According to DFT-PBE, the mercury zinc telluride HgZnTe2 in R3m has a density ρ of 6.533 g/cm^3 and a mean nearest-neighbor separation of 2.733 angstrom. According to AM05, the yttrium manganese tantalum germanide YMn3Ta3Ge6 in P6mm (remark: doubtful: it includes the strain energy of another functional's geometry) has a formation energy from the elements of -0.31 eV/atom. According to DFT-PBE, the ruthenium cobalt silicide RuCo3Si8 in C2/m (at 10 GPa) has a maximum first-shell bond length around ruthenium of 2.428 angstrom and a dilatation ΔV/V of -4.922 %. At the DFT-HSE06 level, the magnesium tin nitride MgSnN2 in R3m (on the lattice of MgGeN2) shows a calculated direct gap Eg,dir of 1.475 eV. In experiments on unstrained MgSnN2 (alloy, Fm-3m), the band gap is 2.3 eV. At the PET-OMAD-S (machine-learned potential) level, the magnesium cadmium selenide MgCd2Se3 in Immm shows a formation energy from the elements of -0.72 eV/atom. According to GFN1-xTB (tight binding), rock-salt AgCl in Fm-3m (+3% biaxial strain in the (110) plane) has an energy relative to the unstrained structure of 5.546 meV/atom and an average in-plane stress (tensile positive) of 1.339 GPa. At the DFT-PBE level, Sc3GaAl2N6 in Cm (+3.38% shear strain between [100] and [001]) shows a calculated direct gap Eg,dir of 2.842 eV. At the PET-OMAD-S (machine-learned potential) level, the hafnium chloride HfCl3 in R-3 (remark: doubtful: it includes the strain energy of another functional's geometry) shows a formation energy from the elements of -1.70 eV/atom. Measurements on HfCl3 (phase not stated) find a formation enthalpy of -195 kcal/mol (298 K). At the PET-OMat-S (machine-learned potential) level, Ag2BaSnS4 in C2/m (remark: without LO-TO splitting) shows a highest optical phonon frequency at Γ of 248 cm⁻¹. According to SCAN, TiBaCO in P3m1 has a hole effective mass mh* harmonically averaged over directions of 2.116 m_0. At the RPBE level, Hg3AsSe4I in P6_3mc (at 4.5 GPa) shows a hole effective mass mh* harmonically averaged over directions of 0.779 m_0. At the LDA+U level, VTeF2 in P4/mmm (on the lattice of TaTeF2) shows a magnetic moment per atom of 0.40 Bohr magnetons per atom. At the DFT-PBE level, CdLi2SiO4 in C222_1 (+0.5% uniaxial strain along [001]) (remark: doubtful) shows a hole effective mass mh* harmonically averaged over directions of 3.247 m_0. According to DFT-PBEsol, intermetallic Al3Co in Pm-3m (remark: doubtful) has an avg. Fermi velocity vF of 5.517 10⁵ m/s. According to DFT (LDA), FePtNi2 in Pmmm (-1.2% biaxial strain in the (001) plane) has a density of states within about 0.2 eV of the Fermi energy of 1.160 states/eV per atom, an avg. Fermi velocity vF of 2.562 10⁵ m/s, a spin polarization near the Fermi level of -35.17 %, a highest spin magnetic moment among all atomic sites of 2.620 μ_B, an energy relative to the unstrained structure of 4.047 meV/atom and an average in-plane stress (tensile positive) of -4.693 GPa. According to DFT-PBEsol, the copper magnesium arsenide CuMg4As3 in P-6m2 has an a-axis length of 4.386 angstrom, a c-axis lattice parameter of 10.11 angstrom, a density ρ of 3.802 g/cm^3 and a mean nearest-neighbor separation of 2.644 angstrom.